First-principles data

When Pb3SnSeTe3 in P4/mmm (+1% biaxial strain in the (001) plane) is calculated with DFT-r2SCAN, the atomic volume is 34 Å³/atom.
When MgAg2Cu in I4/mmm (+1.2% biaxial strain in the (110) plane) is calculated with r2SCAN+SOC, the atomic volume is 16 Å³/atom.
We ran WC on Y3AlSb4 in R3m and found that its atomic volume is 37 Å³/atom.
We ran MACE-MPA-0 (machine-learned potential) on Rb2LiBi in Cmcm and found that its atomic volume is 42 Å³/atom.
We ran DFT-HSE06 on BaRh2Sn2 in I4/mmm and found that its atomic volume is 24 Å³/atom.
We ran DFT-HSE06 on Zn2SnSiP4 in I-4 and found that its atomic volume is 21 Å³/atom.
We ran DFT-PBEsol on anti-Ruddlesden–Popper Ca4As2O in I4/mmm and found that its atomic volume is 22 Å³/atom.
When Pb2PtSeS2 in C2/c is calculated with MACE-MPA-0 (machine-learned potential), the atomic volume is 25 Å³/atom.
When CaPdSi in P4/nmm is calculated with MACE-MPA-0 (machine-learned potential), the atomic volume is 21 Å³/atom.
We ran DFT-HSE06 on WFe in Cmmm and found that its atomic volume is 13 Å³/atom.
When Sr2CuO3 (distrontium cuprate) in Immm (ε_biax = +2.4% in the (001) plane) is calculated with DFT-PBEsol, the atomic volume is 15 Å³/atom. In the lab, unstrained Sr2CuO3 (Immm) shows a volume of 14.54 Å³/atom (diffraction).
When zinc-blende InP in F-43m (+1.6% uniaxial strain along [110]) is calculated with OFR2, the atomic volume is 26 Å³/atom. Experimentally, unstrained InP (F-43m) has a volume of 25.27 Å³/atom (diffraction).
When trigonal barium disilicide in P-3m1 (uniaxial strain ε = -1.6% along [11-20]) is calculated with DFT-PBEsol, the atomic volume is 24 Å³/atom. When unstrained BaSi2 (P-3m1) is measured, the volume is 25.20 Å³/atom (diffraction).
When Ag4Ti2S2Te3Se in P1 is calculated with DFT-r2SCAN, the atomic volume is 27 Å³/atom.
When InGa3P3As in Amm2 is calculated with MACE-MPA-0+D3(BJ) (machine-learned potential), the atomic volume is 22 Å³/atom.
We ran DFT-r2SCAN on WTa2Mo6 in P-31m and found that its atomic volume is 16 Å³/atom.
When PtRhB2 in I-4m2 (under 4.5 GPa) is calculated with DFT-HSE06, the atomic volume is 13 Å³/atom.
When Bi2Te5 in Fdd2 is calculated with DFT (LDA), the atomic volume is 36 Å³/atom.
When PdAg8 in I4/mmm is calculated with DFT-r2SCAN, the atomic volume is 17 Å³/atom.
When IrPtCu in P4/nmm is calculated with DFT (LDA), the atomic volume is 13 Å³/atom.
We ran DFT-r2SCAN on Ir4CuPd5 in P2/m and found that its atomic volume is 14 Å³/atom.
We ran DFT-r2SCAN on Sn4Pb in I4/m and found that its atomic volume is 28 Å³/atom.
When CsAcSe2 in P6_3/mmc (ε_biax = -0.8% in the (11-20) plane) is calculated with MACE-MPA-0 (machine-learned potential), the atomic volume is 39 Å³/atom.
When Mg2CdHgS2Se2 in Pmm2 is calculated with DFT-r2SCAN, the atomic volume is 26 Å³/atom.